Pb$_{3}$Se$_{2}$SnTe$_{2}$ [C2/m]
functional: GGA-PBEsol
volume per atom: 30.1 Å³ per atom

MgCuO2 [P-6m2]
functional: PET-OMat-S (machine-learned potential)
volume per atom: 11.2 Å³ per atom

zinc blende indium antimonide [F$\bar{4}$3m]
functional: PBE+D3(BJ)
volume per atom: 35.0 Å³ per atom
observed: volume = 34.12 Å³/atom (diffraction)

Ta3Mo2CrN6 [P3m1], +1% biaxial strain in the (0001) plane
functional: GGA-PBEsol
volume per atom: 10.0 Å³ per atom

Co$_{3}$NiSi$_{4}$ [R3], -1% (0001) biaxial strain
functional: PET-OMAD-S (machine-learned potential)
volume per atom: 10.5 Å³ per atom

AlB2 [P6/mmm]
functional: LDA
volume per atom: 8.2 Å³ per atom

C$_{2}$MgY$_{2}$ [P$\bar{6}$m2]
functional: PET-OMat-S (machine-learned potential)
volume per atom: 18.5 Å³ per atom

titanium dioxide [P3$_{2}$21]
functional: rigid-ion Morse (force field)
volume per atom: 19.2 Å³ per atom
observed: TiO2 (P42/mnm): volume = 10.40 Å³/atom (diffraction)

CHfMoN [R3m]
functional: MACE-MPA-0 (machine-learned potential)
volume per atom: 11.0 Å³ per atom

As$_{6}$HfSr [Cm]
functional: PET-MAD-S 1.6 (machine-learned potential)
volume per atom: 22.6 Å³ per atom

CsCl-type LiMg
functional: SevenNet-0 (machine-learned potential)
volume per atom: 20.2 Å³ per atom

Ba$_{2}$O$_{8}$Si$_{2}$Ti [P4bm]
functional: GGA-PBE
volume per atom: 15.2 Å³ per atom
observed: volume = 14.54 Å³/atom (diffraction)

NbSb$_{2}$Ta [P1], P1 atomic arrangement
functional: GGA-PBEsol
volume per atom: 20.7 Å³ per atom

Ge$_{3}$N$_{8}$Sn$_{3}$ [R3]
functional: PET-OMAD-S (machine-learned potential)
volume per atom: 13.1 Å³ per atom

AsFZr [P$\bar{6}$m2], external pressure of 2 GPa
functional: rev-vdW-DF2
volume per atom: 15.6 Å³ per atom

copper [Fm$\bar{3}$m], +1.6% (001) biaxial strain
functional: LDA
volume per atom: 11.2 Å³ per atom
observed: unstrained Cu (Fm-3m): volume = 11.81 Å³/atom (diffraction)

3R-molybdenum disulphide, external pressure of 6 GPa
functional: GFN1-xTB (tight binding)
volume per atom: 16.3 Å³ per atom
observed: MoS2 (R3m) at ambient pressure: volume = 17.73 Å³/atom (diffraction)

Ba$_{2}$NbO$_{6}$Zr [P4/mmm]
functional: GGA-PBE
volume per atom: 14.6 Å³ per atom

FeSi$_{4}$V$_{3}$ [R3]
functional: GGA-PBE
volume per atom: 12.8 Å³ per atom

cadmium chloride [R$\bar{3}$m], uniaxial strain ∥ [1$\bar{1}$00]: +0.75%
functional: PBE+D3(BJ)
volume per atom: 25.1 Å³ per atom
observed: unstrained CdCl2 (R-3m): volume = 24.94 Å³/atom (diffraction)

CdHgS$_{3}$Zn [Cm]
functional: Stillinger-Weber (force field)
volume per atom: 23.1 Å³ per atom

ThNi5 [P6/mmm], +1.5% biaxial strain in the (0001) plane
functional: MACE-MPA-0 (machine-learned potential)
volume per atom: 14.4 Å³ per atom
observed: unstrained ThNi5 (P6/mmm): volume = 13.96 Å³/atom (diffraction)

Ti4ZnSnN2 [P-6m2], +0.5% biaxial strain in the (0001) plane
functional: PET-OMAD-S (machine-learned potential)
volume per atom: 13.4 Å³ per atom

tetragonal tantalum [P4$_{2}$/mnm], uniaxial strain ∥ [001]: -2%
functional: SevenNet-l3i5 (machine-learned potential)
volume per atom: 18.6 Å³ per atom
observed: unstrained Ta (P-421m): volume = 18.44 Å³/atom (295 K, diffraction)

Cu$_{5}$Ni$_{3}$ [P2/m], -1.5% (010) biaxial strain
functional: SevenNet-0 (machine-learned potential)
volume per atom: 11.3 Å³ per atom

AuCoCr$_{2}$O$_{4}$ [C2/m]
functional: MACE-MPA-0 (machine-learned potential)
volume per atom: 12.2 Å³ per atom

zinc-blende ZnS [F-43m]
functional: GGA-PBEsol
volume per atom: 19.2 Å³ per atom
observed: volume = 19.78 Å³/atom (diffraction)

InTlBi2 [P3m1]
functional: SevenNet-l3i5 (machine-learned potential)
volume per atom: 42.5 Å³ per atom

MgOSSr [R3m], external pressure of 16 GPa
functional: GGA-PBE
volume per atom: 15.3 Å³ per atom

RuCrCN [P63mc]
functional: GGA-PBEsol
volume per atom: 8.9 Å³ per atom

Mo4SSe7 [Pm], +1.5% biaxial strain in the (001) plane
functional: r2SCAN+D3(BJ)
volume per atom: 20.6 Å³ per atom

phosphorus [Cmce], -0.5% (010) biaxial strain
functional: PBE+D3(BJ)
volume per atom: 17.5 Å³ per atom
observed: unstrained P (Cmce): volume = 19.03 Å³/atom (293 K, diffraction)